| crystal | space group | observed | theory | remark | theoretical band gap [eV] |
|---|---|---|---|---|---|
| LaCuTiO4 | Cmme, #67 | - | HSE06 | - | 2.08 |
| M'-lutetium orthotantalate | - | - | HSE06 | - | 5.74 |
| CsRbCrO4 | C2/m, #12 | - | HSE06 | - | 4.52 |
| arsenolite (As4O6) | Fd-3m | band gap 4.0 eV (senarmontite type) | HSE06 | - | 5.40 |
| Au3In | R-3m, #166 | - | r2SCAN | - | 0.00 |
| zirconium(IV) silicate (ZrSiO4) | R-3m, #166 | ZrSiO4 (I41/amd): band gap 7.1 eV (estimate from synchrotron-excited luminescence spectra) | HSE06 | - | 6.30 |
| AgGaTe2 | I-42d | band gap 1.32 eV (chalcopyrite, 298 K, direct) | HSE06 | - | 1.19 |
| Co3RuBe4 | Fmm2, #42 | - | r2SCAN | - | 0.00 |
| LiCd2AlS4 | I-42m, #121 | - | HSE06 | - | 3.40 |
| PbSn4Te5 | I4/mmm, #139 | - | HSE06 | - | 0.35 |
| cubic PSN | Fm-3m, #225 | Pb2ScNbO6 (alloy, Pm-3m): band gap 3.2 eV (optical absorption edge) | r2SCANh | - | 3.70 |
| Nd3Cu3As4 | I-43d, #220 | - | r2SCAN+rVV10 | 4f levels left out | 0.66 |